dicalcium cuprate in Immm, #71, -1% uniaxial strain along [100]
functional: DFT-PBEsol
remark: without LO-TO splitting
top zone-centre optical mode: 652 cm⁻¹
experiment: unstrained Ca2CuO3 (Immm): highest zone-centre phonon 670 cm⁻¹ (powder, FTIR transmission)

orthorhombic CuO2Sr, -2% biaxial strain in the (010) plane
functional: DFT (r2SCAN)
remark: without LO-TO splitting
top zone-centre optical mode: 614 cm⁻¹
experiment: unstrained CuO2Sr (Cmcm): highest zone-centre phonon 580 cm⁻¹ (single crystal, polarized far-infrared reflectivity fit)

Be4ZrTi in Immm, +0.5% biaxial strain in the (001) plane
functional: PET-MAD-S 1.6 (machine-learned potential)
lowest zone-center optical phonon frequency (negative if imaginary): -46.17 cm⁻¹

BaCaO8W2 in I-4, #82
functional: mTASK
remark: doubtful
electron effective mass: 3.43 m_e

BaCuIr2 in R3m, #160
functional: DFT-PBEsol
remark: without LO-TO splitting
top zone-centre optical mode: 225 cm⁻¹

In2S2Se in Imm2, #44
functional: HLE16
remark: doubtful
hole conductivity effective mass (directional harmonic mean): 1.554 m_e

HfAu2Ga in P4/mmm
functional: hybrid DFT (HSE06)
mean density of states in a window of roughly ±0.2 eV centred on E_F: 0.524 states/eV per atom
⟨v_F⟩: 5.867 10⁵ m/s

Ba4CaTe5 in I4/mmm, #139, +2.4% biaxial strain in the (110) plane, other dimensions held
functional: DFT-PBEsol
lowest zone-center optical phonon frequency (negative if imaginary): 21.54 cm⁻¹

AgAlCuPt in Pmmm, #47
functional: SevenNet-l3i5 (machine-learned potential)
volume per atom: 14.8 Å³ per atom

Nb3WNi2Al6 in R3m
functional: PET-OMat-S (machine-learned potential)
volume per atom: 14.7 Å³ per atom

Cs2NaNbSe4 in I-42m, #121
functional: LDA+SOC
volume per atom: 31.8 Å³ per atom

L10 NiPd in P4/mmm, #123
functional: DFT-PBEsol
remark: doubtful
formation energy per atom: 0.08 eV/atom

AgAuCaGe2 in F222, #22
functional: DFT (r2SCAN)
remark: doubtful: the k-mesh, or the interpolation on it, may be too coarse
lattice parameter along the a axis: 6.162 angstrom
unit-cell parameter b: 6.176 angstrom

Co3Zn in P-6m2, #187
functional: DFT-PBEsol
volume per atom: 10.9 Å³ per atom

MoRu3Co2 in P-6m2
functional: rMS-RPBEl
mean density of states in a window of roughly ±0.2 eV centred on E_F: 0.949 states/eV per atom
DOS spin polarization near E_F: 1.58 %
maximum local spin moment: 1.396 μ_B

BrCs2IO8 in I-4m2, #119, +1.5% biaxial strain in the (001) plane
functional: r2SCAN+D3(BJ)-ATM
remark: without LO-TO splitting
top zone-centre optical mode: 891 cm⁻¹